At the r²SCAN level, Zr6Co2N (C2/m) shows a volume per atom of 18.0 Å³/atom. At the r²SCAN level, LaAlH₆ (R3̄m, No. 166) shows a volume per atom of 9.7 Å³/atom. At the r2SCAN+rVV10 level, La₄Pb₃ (I4̄3d, No. 220) shows a volume per atom of 34.3 Å³/atom. Experiment gives it a volume of 33.81 Å³/atom (diffraction). According to r2SCAN+rVV10, LiPdBi2 (P-3m1) has a volume per atom of 22.8 Å³/atom. According to r²SCAN, ordered Ge₀.₅Si₀.₅O₂ (I4̄, No. 82) has a volume per atom of 15.2 Å³/atom. According to r²SCAN, Er₆InGa₂ (Immm, No. 71) has a volume per atom of 26.3 Å³/atom. At the r²SCAN level, ScPt2In2 (Pmmn) shows a volume per atom of 20.2 Å³/atom. At the r2SCAN+rVV10 level, SrCu₂O₂ (I4₁/amd, No. 141) shows a volume per atom of 14.4 Å³/atom. According to r2SCAN+rVV10, α-copper(II) hypophosphite has a volume per atom of 10.3 Å³/atom. Measurements on it find a volume of 10.84 Å³/atom (270 K, diffraction). At the r2SCAN+U+rVV10 level, ScWO₄ (P2/c, No. 13) shows a volume per atom of 11.3 Å³/atom. According to r2SCAN+rVV10, BiAsS₃ (Pnma, No. 62) has a volume per atom of 24.8 Å³/atom. According to r2SCAN+U, Mn7SbO8(AsO4) (Imma) has a volume per atom of 12.2 Å³/atom. Measurements on it find a volume of 11.87 Å³/atom (diffraction). At the r²SCAN level, CeTiGe (I4/mmm, No. 139) shows a volume per atom of 22.9 Å³/atom. At the r²SCAN level, Ag8Cd16AuAl7O32 (C2) shows a volume per atom of 14.3 Å³/atom. According to r²SCAN, CaCu5-type SrCu₅ has a volume per atom of 15.7 Å³/atom. In experiments on it, the volume is 16.21 Å³/atom (diffraction). At the r2SCAN+rVV10 level, K₂CdSiS₄ (C2, No. 5) shows a volume per atom of 25.5 Å³/atom. According to r2SCAN+rVV10, VCoB₃ (Cmcm, No. 63) has a volume per atom of 7.7 Å³/atom. As measured, VCoB3 (Cmcm) has a volume of 7.95 Å³/atom (diffraction). At the r²SCAN level, strontium germanate (SrGeO₃) (P1̄, No. 2) shows a volume per atom of 15.1 Å³/atom. Measurements on it find a volume of 15.06 Å³/atom (diffraction). At the r²SCAN level, KHS2O7 (P21/c) shows a volume per atom of 13.7 Å³/atom. At the r²SCAN level, γ-lead tetragermanate shows a volume per atom of 12.8 Å³/atom. Experimentally, it has a volume of 12.59 Å³/atom (diffraction). At the HSE level, Zn₃BeO₄ (Pmn2₁, No. 31) shows a volume per atom of 10.4 Å³/atom. At the HSE level, MgS (F-43m) shows a volume per atom of 22.7 Å³/atom. Measurements on MgS (Fm-3m) find a volume of 17.61 Å³/atom (diffraction). At the r2SCAN0 level, Lu₈Y₇MnO₂₄ (C2/m, No. 12) shows a volume per atom of 14.3 Å³/atom. At the r2SCAN+rVV10 level, Cu2ZnSiSe4 (Pc) shows a volume per atom of 20.9 Å³/atom. According to r²SCAN, AgMnF5 (C2/c) has a volume per atom of 13.9 Å³/atom. At the r²SCAN level, ZrTi2Ge (P42/n) (no spin) shows a volume per atom of 18.3 Å³/atom. According to r2SCAN+rVV10, AuSn₃Se₂ (I4/mmm, No. 139) has a volume per atom of 24.7 Å³/atom. At the r2SCAN+rVV10 level, SrAg₈Ga₄ (I4/mmm, No. 139) shows a volume per atom of 17.9 Å³/atom. According to HSEsol, MgTe₂O₅ (Pbcn, No. 60) has a volume per atom of 14.1 Å³/atom. When it is measured, the volume is 14.44 Å³/atom (295 K, diffraction). At the r2SCAN+rVV10 level, CsNb₆Te₈ (P3̄, No. 147) shows a volume per atom of 25.3 Å³/atom. At the r2SCAN+rVV10 level, HfIn₃₁Sn₁₆S₁₆ (P2, No. 3) shows a volume per atom of 30.4 Å³/atom. At the r²SCAN level, Y₁₆SnRu₁₅O₄₈ (P1̄, No. 2) shows a volume per atom of 11.5 Å³/atom.